Computed values

At the GGA-PBEsol level, Cs2GeSnCl6 (#123) shows a formation energy of -1.42 eV per atom.
At the GGA-PBEsol level, a sheet of WS2 shows a calculated band gap of 1.93 eV.
According to GGA-PBEsol, MoSiC2 (#186) (+1% isotropic strain within the (0001) plane) has a density of states within about 0.2 eV of the Fermi level of 0.341 states/eV per atom, an energy relative to the unstrained cell of 3.268 meV/atom and a mean in-plane stress, positive in tension of 4.617 GPa.
At the mBJ level, SnTiZn2O6 (#146) (remark: doubtful) shows a hole mass (harmonic mean over directions) of 1.601 m_e.
According to PBE+U, CrZn3ScO6 (#160) has a lattice constant a of 3.311 Å and a lattice constant c of 41.95 Å.
According to SevenNet-l3i5 (machine-learned potential), Ge3Sb4 (#220) has a shear modulus (Hill average) of 4.78 GPa, a Young's modulus (Hill average) of 12.16 GPa, an elastic constant C11 of 12.78 GPa, an elastic constant C12 of 7.04 GPa, an elastic constant C44 of 6.71 GPa and a Poisson's ratio (Hill average) of 0.274.
According to GGA-PBEsol, a sheet of NbSnSe4 (on the lattice of NbSnS4) has a density of states within about 0.2 eV of the Fermi level of 0.412 states/eV per atom.
As measured, GaP (wurtzite, P63mc) has a band gap of 2.13 eV (nanostructure, 4 K). According to HSE06@PBE, 2H-gallium monophosphide has a calculated smallest direct gap of 2.136 eV.
According to AM05, ZrSn2GeO8 (#25) has a calculated smallest direct gap of 0.863 eV.
At the GGA-PBEsol level, InScN2 (#166) (-2.4% isotropic strain within the (0001) plane) shows a volume of 11.4 Å³ per atom.
According to RPBE, SnZrBa2O6 (#225) (uniaxial [111] strain of -0.75%) has an electron effective mass of 0.45 electron masses.
At the PBE+U level, AlRu2Gd2 (#64) shows a volume of 20.7 Å³ per atom.
At the r²SCAN level, SnSi3 (#160) shows a volume of 23.5 Å³ per atom.
According to HSE06@PBE, a two-dimensional structure of InGe2SbS5 (both in-plane lattice constants changed by +3.6%) (remark: doubtful) has an electron affinity of 4.97 eV.
At the GGA-PBEsol level, In2AlGaAsSb3 (Amm2) (+3.6% shear strain between [001] and [010]) shows a mean distance to the nearest neighbour of 2.630 Å, a shortest distance from In to its first shell of neighbours of 2.644 Å and a longest distance from In to its first shell of neighbours of 2.801 Å.
According to PBE+D3(BJ), NbWSe2Te2 (P3m1) (-3% biaxial strain in the (0001) plane, other dimensions held) has a density of states within about 0.2 eV of the Fermi level of 0.757 states/eV per atom, an energy relative to the unstrained cell of 25.43 meV/atom and a mean in-plane stress, positive in tension of -5.825 GPa.